First-principles data

PBE+D3(BJ) predicts that orthorhombic ordered AlP$_{0.8}$As$_{0.2}$ (No. 44) (remark: doubtful) has an electron effective mass m* of 0.32 m0.
r2SCAN gives HfZr3O8 (C222) an electron effective mass m* of 0.65 m0.
r²SCAN+D3(BJ) gives demicheleite-(Br) (bismuth thiobromide) (No. 62) (+0.75% uniaxial strain along [010]) an electron effective mass m* of 0.42 m0.
PBE+D3(BJ) gives orthorhombic B$_{4}$In$_{2}$N$_{3}$P$_{3}$ (No. 38) (at 2 GPa) an electron effective mass m* of 0.53 m0.
PBEsol+D3 gives trigonal S (elemental sulfur) (No. 154) (+1.5% biaxial strain in the (0001) plane) an electron effective mass m* of 0.51 m0.
GLLB-SC predicts that trigonal scandium indium gallium nitride (ScIn$_{2}$GaN$_{4}$) (No. 156) (-2.4% biaxial strain in the (0001) plane) has an electron effective mass m* of 0.19 m0.
PBE gives tetragonal Sr$_{2}$AlNbO$_{6}$ (strontium aluminum niobate) (No. 123) an electron effective mass m* of 0.41 m0.
LDA predicts that monoclinic CdSnO$_{3}$ (cadmium metastannate) (No. 12) (-2.4% biaxial strain in the (100) plane, other dimensions held) has an electron effective mass m* of 0.18 m0.
PBE gives corundum-type gallium sesquioxide (-0.5% biaxial strain in the (0001) plane) an electron effective mass m* of 0.21 m0. As measured, Ga2O3 (alpha (corundum, rhombohedral), R-3c) has an electron mass of 0.297 m_e (film, in the basal plane, infrared ellipsometry).
rVV10 gives rhombohedral ordered Hf$_{0.5}$Ti$_{0.5}$O$_{2}$ (No. 166) (at 20 GPa) an electron effective mass m* of 0.92 m0.
PBEsol gives PbZrO3 (Amm2) an electron effective mass m* of 0.33 m0.
WC predicts that Cd2Zn3S3Se2 (R3m) (+1.6% biaxial strain in the (0001) plane) has an electron effective mass m* of 0.13 m0.